Calculated properties

KNa₂Cu₃P₂ [R-3m] / r2SCAN / mean atomic volume: 19.4 Å³ per atom
MnNi₂Pt₃ [P4/mmm] / r2SCAN / mean atomic volume: 13.6 Å³ per atom
SnGe₂ (2 1 1) [I4₁/amd] / r2SCAN / surface energy γ: 0.90 J/m²
β-aluminum telluride [P2₁/c], Sb on the Te site (SbTe) / the study of a defect (r²SCAN+rVV10, against HSE06's band edges, with one trapped carrier's self-interaction removed) / ΔH_f of the defect at E_F = E_VBM + E_g/2 in its most favorable growth limit: 0.96 eV
Ac₂CuGa₃ (11-21) [P6/mmm] / r2SCAN / surface energy γ: 1.02 J/m²
LiHgGaS₃ [C222₁] / HSE06 / net magnetization: 0.00 μB per atom
Zr₄W₃Mo₃Re₂ (11-23) [R-3m] / r2SCAN / surface energy γ: 3.08 J/m²
copper(II) nitrate (Cu(NO₃)₂) [Pmc2₁], (0 1 1) face / r²SCAN+U+rVV10 (remark: may be polar) / surface energy γ: 0.32 J/m²
MgHfW3O12 [P213] / HSE06 / calculated smallest direct band-gap energy E_g,dir: 5.71 eV
Nb₆O (-1 1 1) [P-1] / r2SCAN / WF: 3.46 eV
BaTh(BO₃)₂ [R-3] / PBEsol / modulus of elasticity in shear: 28 GPa / elastic modulus: 76 GPa
Heusler Ni2HfAl [Fm-3m] / r2SCAN / heat of formation: -0.64 eV atom⁻¹; vs experiment: formation enthalpy -232.8 kJ/mol (high-temperature direct synthesis calorimetry)
Ga2S3 [C2221] / r2SCAN / net magnetization: 0.00 μB per atom
Sr₁₆Ca₇AlW₇SbO₄₈ [P1] / r²SCANh (remark: without LO-TO splitting) / highest phonon wavenumber at q = 0 (without LO–TO splitting): 851 cm-1
Yb₆Cu₂₂Al [Fm-3m] / r2SCAN / modulus of elasticity in shear: 47 GPa / elastic modulus: 121 GPa
In18MoN20 [Pmn21], (120) surface / r2SCAN / surface energy γ: 1.37 J/m²